Simulation summary

Mg₆PtRh₂ (P4₂/mnm, tetragonal) / r²SCAN / computed band gap 0.00 eV
GdPS₄ (I4₁/acd, tetragonal) / HSE / computed band gap 3.29 eV
UPdSb (P63/mmc) / r²SCAN / computed band gap 0.00 eV [measured: band gap 0 eV (CaIn2 type, a metal, no gap)]
N₃Sr₂V (Cmcm, orthorhombic) / HSE / computed band gap 1.79 eV
AcBr₆Li₂Rb (R-3, rhombohedral) / HSE / computed band gap 5.78 eV
Ca₂O₄Ti (Pnma, orthorhombic) / GW (G0W0@r2SCAN) / computed band gap 6.74 eV
Ca₃Ir₂Mn₂O₁₂ (P1, triclinic) / HSE / computed band gap 0.00 eV
Na2GeSe3 (P21/c) / r2SCAN+rVV10 / computed band gap 2.16 eV [measured: band gap 2.6 eV (absorption edge in optical transmission)]
Ni21SnB20 (Pm-3m) / r²SCAN / computed band gap 0.00 eV
BrClCu₄I₂ (I-42m, tetragonal) / HSE / computed band gap 2.33 eV
BaBiPuO6 (P-31c) / r2SCAN+U / computed band gap 2.08 eV
F₈Hg₂InTl (P-1, triclinic) / HSE / computed band gap 2.81 eV
Ba₆Cl₆F₁₂Mn₂Zn (P-3, trigonal) / HSE / computed band gap 5.28 eV
Bi₂O₁₀Te₂W (C2/c, monoclinic) / HSE / computed band gap 3.92 eV
Cl₆MnTiTl (Cc, monoclinic) / HSE / computed band gap 2.63 eV
CuInTiZr (P4mm, tetragonal) / r²SCAN / computed band gap 0.00 eV